* Ga5N4Sb [Imm2, orthorhombic], on the lattice of Ga5N4As: PET-MAD-S 1.6 (machine-learned potential) (remark: without LO-TO splitting) highest-frequency Γ mode without LO–TO splitting 691 cm⁻¹
* PbSnSeTe [Amm2, orthorhombic], +2% biaxial strain in the (010) plane: DFT (LDA) mean atomic volume 28.6 Å^3/atom
* rhombohedral lanthanum gallium oxide: DD-RSH-CAM calculated E_g^dir 6.612 eV [experiment: LaGaO3 (Pnma): band gap 4.4 eV]
* calcium tin sulfide CaSnS3 [Pnma, orthorhombic]: DFT-r2SCAN enthalpy of formation -1.20 eV/atom
* titanium vanadium tantalum sulfide TiVTaS6 [P3m1, trigonal], on the lattice of TiSnTaS6: rVV10 (remark: without LO-TO splitting) highest-frequency Γ mode without LO–TO splitting 339 cm⁻¹
* lanthanum yttrium vanadium oxide LaYV2O8 [I-4m2, tetragonal]: revTPSS (remark: doubtful: it includes the strain energy of another functional's geometry) enthalpy of formation -2.94 eV/atom
* Sr2SSe [P4/mmm, tetragonal]: DFT-PBEsol (remark: without LO-TO splitting) highest-frequency Γ mode without LO–TO splitting 180 cm⁻¹
* intermetallic Ta3Ru4Al [Cmmm, orthorhombic]: DFT-PBEsol enthalpy of formation -0.48 eV/atom
* LaAg2SnGe [I4mm]: DFT-PBEsol enthalpy of formation -0.49 eV/atom
* Ge5STe4 [R3m, rhombohedral]: DFT-HSE06 (remark: without LO-TO splitting) highest-frequency Γ mode without LO–TO splitting 298 cm⁻¹
* beryllium zinc telluride BeZn2Te3 [P3m1, trigonal], at 2 GPa: HSEsol minimum optical phonon frequency ω_min at the Γ point (imaginary modes negative) 39.66 cm⁻¹
* titanium tantalum silicide TiTa3Si2 [Fmm2, orthorhombic]: DFT-PBEsol enthalpy of formation -0.65 eV/atom